Calculated properties

According to rev-vdW-DF2, ZrSe5 (space group No. 63) has a mass density of 5.13 g/cm3, an energy relative to the most stable decomposition products of 20 meV/atom and a density of states at the Fermi level of 0.01 per eV per atom.

According to DFT-HSE06, cubic perovskite potassium vanadium trifluoride has a computed smallest valence-to-conduction band separation at the same k-point of 3.88 eV.

At the strained cells' levels (r2SCAN, without spin-orbit coupling) level, magnesium indium oxide (space group No. 91) (temperature: 900, bands: hse06, carriers: electrons, doping: 19) shows a conduction-band deformation potential of 3.8 eV.

At the r2SCAN+rVV10 level, BiInSe3 (space group No. 11) shows an E_form of -0.55 eV per atom.

According to Boltzmann equation in r2SCAN+rVV10, LiLuTeS (space group No. 156) has an off-diagonal fraction κOD/κL at 300 K (BTE, r2SCAN) of 0.45 %, an anisotropy factor κ_lat(max)/κ_lat(min) at T = 300 K from the BTE with the r2SCAN meta-GGA of 3.04, a lattice thermal conductivity along the least conductive direction at 300 K (BTE, r2SCAN) of 4.09 W m-1 K-1, a mean ratio of phonon line width to phonon frequency at 300 K (DFT-BTE, r2SCAN) of 1.12 % and an average lattice thermal conductivity at 300 K (r2SCAN+rVV10) of 9.65 W m-1 K-1.

According to r2SCAN+rVV10, a (1 1 -3) slab of Bi3VO7 (space group No. 2) (remark: perhaps lowered by a distortion) has a surface formation energy of 0.57 J/m^2.

According to DFT-r2SCAN, a (2 1 1) slab of Zr5Al3 (space group No. 140) has a surface formation energy of 1.86 J/m^2.

According to r2SCAN, with independent particles, Pd7Se4 (space group No. 18) has a 365 nm k value of the film of 2.02 and a film refractive index at 365 nm of 2.24.

At the Boltzmann equation in r2SCAN+U level, SrCu2(SeO3)2Cl2 (space group No. 4) (remark: without scattering by spins) shows a ratio of maximum to minimum directional lattice thermal conductivity at 300 K from the Boltzmann transport equation with r2SCAN+U of 1.11, a r2SCAN+U BTE phonon thermal conductivity κph in the direction of poorest heat conduction at 300 K of 1.37 W m-1 K-1 and an isotropically averaged lattice contribution to the thermal conductivity at 300 K (DFT+U, r2SCAN functional) of 1.45 W m-1 K-1.

As measured, BaNi2(AsO4)2 (R-3) has an ordered moment of 2 μB (for Ni, 4.2 K, neutron diffraction). At the r2SCAN+U level, BaNi2(AsO4)2 (space group No. 148) shows a largest local moment of 1.71 Bohr magnetons, a saturation magnetic polarisation Js of 0.00 T and a ferromagnetic stabilization energy relative to the lowest competing magnetic order of -4 meV per magnetic atom.

At the DFT-r2SCAN level, a (10-12) slab of Mg3Pd (space group No. 194) shows a surface formation energy of 0.94 J/m^2.

According to PBE0, sodium tetrafluoroaurate (space group No. 140) (remark: without LO-TO splitting) has a top zone-centre optical mode of 597 1/cm.